Crystal & Space group & Case & Functional & Result & expt. \\
\hline
monoclinic Be2La2O5 & C2/c & - & hybrid DFT (HSE06) & volume 11.3 A^3/atom & - \\
RbNb3O2N4 & P-1 & - & r2SCAN+rVV10 & shear elastic modulus 32 GPa; modulus of elasticity 83 GPa & - \\
orthorhombic HBO2 & Pmn21 & - & hybrid DFT (HSE06) & volume 6.6 A^3/atom & HBO2 (P21/c): volume = 8.88 Å³/atom (diffraction) \\
orthorhombic AsPO4 & Pnma & - & r2SCAN+rVV10 & ρ_calc 3.80 g/cm³; E_hull (compound itself excluded from the hull) -88 meV/atom; atomisation energy per atom 4.92 eV per atom & - \\
cubic Ba3SbI3 & I4132 & - & r2SCAN+rVV10 & ρ_calc 4.44 g/cm³; atomisation energy per atom 3.81 eV per atom & - \\
tetragonal BeFe2TiP & P4/nmm & no spin & r2SCAN+rVV10 & volume 11.2 A^3/atom & - \\
Au5S2Br & Cmme & - & r2SCAN+rVV10 & magnetic moment 0.00 Bohr magnetons per atom & - \\
NaCl-type BiLu & - & - & DFT-PBE & magnetic moment 0.00 Bohr magnetons per atom & - \\
monoclinic FeNiLiO4 & P2/m & - & DFT (r2SCAN) & maximum on-site magnetic moment 3.91 μ_B; saturation magnetisation μ_0M_s 0.00 T; energy gain of the FM state over the most stable alternative spin configuration -14 meV per magnetic atom & - \\
monoclinic Mo(OH)3·H2O & Pc & - & r2SCAN+U+rVV10 & formation energy -1.28 eV per atom & - \\
Fe3CoB2 & Fmm2 & - & DFT-PBE & formation energy -0.30 eV per atom & - \\
tetragonal AgCsCl3 & I4/mcm & - & DFT (r2SCAN) & volume 27.8 A^3/atom & AgCsCl3 (I4/mmm): volume = 28.23 Å³/atom (diffraction) \\
tetragonal Pt2Mn2SbTe & P-4m2 & - & DFT (r2SCAN) & formation energy -0.55 eV per atom & - \\
tetragonal RuSr2Si & P4/nmm & - & DFT (r2SCAN) & volume 32.6 A^3/atom & - \\
tetragonal NbSn2LuO6 & I4/m & - & DFT (r2SCAN) & formation energy -2.34 eV per atom & - \\
orthorhombic Sn2ScF7 & Pnnm & - & the learned potential PET-MAD, at its own relaxed structure and not DFT's & volume of the structure optimised with an ML potential alone 17.28 A^3/atom; ML-potential formation energy at its own relaxed geometry -3.068 eV per atom; energy relative to competing phases after MLIP-only relaxation 83 meV/atom & - \\
trigonal VMnKO4 & P321 & - & r2SCAN+U & formation energy -2.33 eV per atom & - \\
triclinic NbHf2InO8 & P1 & compare: mixture & DFT-PBEsol & PBEsol equilibrium volume 11.48 A^3/atom; PBEsol formation enthalpy ΔH_f at 0 K -2.904 eV per atom & - \\
cubic Ni3Se4 & Fd-3m & - & r2SCAN+rVV10 & Se-p fraction of N(E_F) 49 % & - \\
orthorhombic MnSr4O5 & Pmmm & - & DFT-PBE & magnetic moment 0.00 Bohr magnetons per atom & - \\
cubic Ga4Ni4Eu3 & I-43m & - & DFT-PBE & computed E_g 0.00 eV & - \\
trigonal Nb2TiScCN3 & P3m1 & - & DFT (r2SCAN) & computed E_g 0.00 eV & - \\
monoclinic Bi2LaK3 & P21/m & - & r2SCAN+rVV10 & formation energy -0.66 eV per atom & - \\
tetragonal TaK2O3F & I4mm & - & r2SCAN+rVV10 & ρ_calc 5.14 g/cm³; E_hull (compound itself excluded from the hull) 14 meV/atom; atomisation energy per atom 5.77 eV per atom & - \\